Compound, Symmetry, Case, Method, Remark, Result, lab value
Y₂₅Sb₅Se₁₈Cl₂, P1, far pair, r2SCAN+SOC, -, electronic density of states near the Fermi level (within about 0.4 eV) 0.474 states/eV per atom, -
CuRh2O4, I41/amd, -, BEEF-vdW, -, electronic density of states near the Fermi level (within about 0.4 eV) 0.859 states/eV per atom; spin polarization near the Fermi level -23.80 %; largest single-site spin moment (m_max) 0.275 Bohr magnetons, "ordered moment 0.56 μB (tetragonally distorted spinel, powder, for Cu, 4 K, neutron scattering)"
Zr3Ti3GaSb2, P-62m, -, TM, -, electronic density of states near the Fermi level (within about 0.4 eV) 0.585 states/eV per atom, -
Ni₂La₂GeP, Amm2, -, vdW-DF, -, electronic density of states near the Fermi level (within about 0.4 eV) 0.696 states/eV per atom, -
L12 FePt3, Pm-3m, "Rh substituting for Pt, 1 in 24", BEEF-vdW, not the ground state, electronic density of states near the Fermi level (within about 0.4 eV) 1.066 states/eV per atom; spin polarization near the Fermi level -38.41 %; net spin magnetization integrated over the cell 34.17 Bohr magnetons; largest single-site spin moment (m_max) 3.176 Bohr magnetons, -
NiAs-type AlAs, P63/mmc, "Ge substituting for Al, 1 in 24", r2SCAN+rVV10, -, electronic density of states near the Fermi level (within about 0.4 eV) 0.196 states/eV per atom, -
AlMnCa₂O₅, Cm, "aluminum-site tin (Sn_{Al}), 1 in 4", vdW-DF-cx, -, electronic density of states near the Fermi level (within about 0.4 eV) 0.076 states/eV per atom; spin polarization near the Fermi level 9.75 %; net spin magnetization integrated over the cell 16.91 Bohr magnetons; largest single-site spin moment (m_max) 3.678 Bohr magnetons, -
SnPtNb₁₄, Cmmm, "niobium-site zirconium (Zr_{Nb}) (site 6 of 6), 3.57% Zr", r2SCAN+rVV10, -, electronic density of states near the Fermi level (within about 0.4 eV) 0.965 states/eV per atom, -
MoPd6Al, P4/mmm, -, DFT-HSE06, -, electronic density of states near the Fermi level (within about 0.4 eV) 0.306 states/eV per atom; spin polarization near the Fermi level 50.52 %; largest single-site spin moment (m_max) 1.328 Bohr magnetons, -
TaSe4, C2/c, "neutral Ar interstitial, 30-atom cell", DFT-r2SCAN, -, electronic density of states near the Fermi level (within about 0.4 eV) 0.227 states/eV per atom, -
Sn₃Cu₃ZnSiP₈, C2, -, DFT-HSE06, -, electronic density of states near the Fermi level (within about 0.4 eV) 0.353 states/eV per atom, -
InTi₃N, Cmmm, "neutral indium-on-titanium antisite defect (In_{Ti}) (15-fold site), 30-atom cell", DFT-PBEsol, -, electronic density of states near the Fermi level (within about 0.4 eV) 0.658 states/eV per atom, -